First-principles data

When In4AlAs5 (space group Cm) is calculated with DFT-PBE, the cell volume per atom is 28.4 A^3/atom. When SiO2 (space group Cc) is calculated with DFT-PBE, the cell volume per atom is 15.7 A^3/atom. In experiments on it, the volume is 14.74 Å³/atom (diffraction). We ran DFT-PBE on Y3NiPd2Al3 (space group P-6) and found that its cell volume per atom is 19.5 A^3/atom. When Ag2In5 (space group C2/m) is calculated with DFT (r2SCAN), the cell volume per atom is 22.9 A^3/atom. When IrCoGeSi (space group P2_1) is calculated with DFT-PBE, the cell volume per atom is 13.1 A^3/atom. We ran DFT (r2SCAN) on delafossite CuAlO2 (space group R-3m) and found that its cell volume per atom is 9.9 A^3/atom. Experimentally, CuAlO2 (R-3m) has a volume of 10.04 Å³/atom (diffraction). When Sn3MgO4 (space group Amm2) is calculated with PBE+D3(BJ), the cell volume per atom is 17.3 A^3/atom. When Ag3Pt (space group Pm-3m) is calculated with DFT-PBEsol, the cell volume per atom is 16.1 A^3/atom. When HfZr2S3 (space group R32) is calculated with DFT-PBE, the cell volume per atom is 17.6 A^3/atom. We ran DFT-PBE on ZnSiCl6 (space group R-3) and found that its cell volume per atom is 21.5 A^3/atom. When Sn3PbSe4 (space group Pm-3m) is calculated with PET-OMAD-S (machine-learned potential), the cell volume per atom is 26.9 A^3/atom. We ran DFT (r2SCAN) on A7 Sb and found that its cell volume per atom is 31.5 A^3/atom. Experimentally, it has a volume of 30.20 Å³/atom (diffraction).